DFT results

Compound  Space group  measured  Functional  Volume [Å³/atom]
hexagonal WSi2  P6222  WSi2 (I4/mmm): volume 13.48 Å³/atom (diffraction)  PET-MAD-S 1.6 (machine-learned potential)  13.3